First-principles data

Experiment gives WS2 (P63/mmc) at ambient pressure a thermal conductivity of 53 W/(m K) (bilayer), a thermal conductivity of 124 W/(m K) (in the basal plane, 295 K) and a thermal conductivity of 2.9 W/(m K) (along c, 295 K, frequency-domain thermoreflectance).
Task: estimate the r²SCAN+D3(BJ) result for 3R-tungsten disulfide (under 0.5 GPa pressure).
Answer: lowest optical phonon at the zone centre (negative if imaginary) 301.0 cm⁻¹, mean lattice thermal conductivity at 300 K 132.3 W/(m K), lattice thermal conductivity across the c axis at 300 K 196.3 W/(m K), lattice thermal conductivity along the c axis at 300 K 4.442 W/(m K) and mean lattice thermal conductivity at 300 K with a single isotope of each element 183.8 W/(m K)

Task: estimate the DFT-r2SCAN result for rhombohedral Cs$_{4}$HgP$_{2}$ [No. 166].
Answer: mean electron effective mass 0.32 m_e